Calculated properties

With PBE+D3, we obtain for monoclinic SnSi3O8 (space group C2) (-2% biaxial strain in the (001) plane) a theoretical smallest direct gap of 3.476 eV. Calculations on rhombohedral HfZrCN (space group R3m) with rev-vdW-DF2 yield a density of states within about 0.2 eV of the Fermi level of 0.243 states/eV per atom and a mean Fermi velocity of 8.511 10⁵ m/s. Calculations on ZrPtS4 (space group P2/m) (+1.5% biaxial strain in the (100) plane, other dimensions held) with vdW-DF2 yield a mean electron mass of 0.47 electron masses. With PBEsol, we obtain for an atomically thin sheet of Tl2AlGaSe2Te2 a theoretical smallest direct gap of 0.789 eV. With PBEsol, we obtain for tetragonal Na2La2Si3O10 (space group I4/mmm) a theoretical smallest direct gap of 3.632 eV. With PBE, we obtain for orthorhombic Ge2N2O (space group Cmc2_1) (+1% biaxial strain in the (001) plane) a volume of 14.6 Å³ per atom. In experiments on unstrained Ge2N2O (Cmc21), the volume is 13.68 Å³/atom (diffraction). Calculations on hexagonal Ti3Co3Ge2Si (space group P-6) (+2% biaxial strain in the (0001) plane) with SevenNet-0 (machine-learned potential) yield a volume of 13.7 Å³ per atom. Calculations on hexagonal TiMoTe4 (space group P-6m2) with r²SCAN yield a density of states within about 0.2 eV of the Fermi level of 0.223 states/eV per atom.